PBE0 run on rhombohedral Sb₂Te₃ (remark: without LO-TO splitting) finished: ω_max(Γ) = 180 cm^-1 [measured: highest zone-centre phonon 165 cm⁻¹ (rhombohedral, Raman spectroscopy)]
vdW-DF3-opt2 run on altaite (PbTe) finished: volume per atom = 34.4 Å³ per atom [measured: volume 33.61 Å³/atom (298 K, diffraction)]
vdW-DF-cx run on NaAlGe (space group P4/nmm) finished: longitudinal sound speed = 4.64 km/s, speed of sound (shear) = 2.69 km/s, θ_Debye = 319 K
AM05, Reuss's bound, as under hydrostatic pressure run on TmPO₄ (space group I4₁/amd, No. 141) finished: K_0 = 147 GPa [measured: bulk modulus 135 GPa (zircon, high-pressure powder XRD)]